Simulation summary

crystal	space group	system	method	volume [Å³ per atom]	observed
ScInGa2O6	R3	at 12 GPa	GGA-PBEsol	10	-
orthorhombic VGeSi	Fdd2, No. 43	ε_[100] = +0.75%, uniaxial	PET-OMat-S (machine-learned potential)	14	-
zinc-blende AlP	F-43m, No. 216	-	GGA-PBE	21	-
heazlewoodite (Ni3S2)	-	-	GGA-PBEsol	13	volume = 13.50 Å³/atom (diffraction)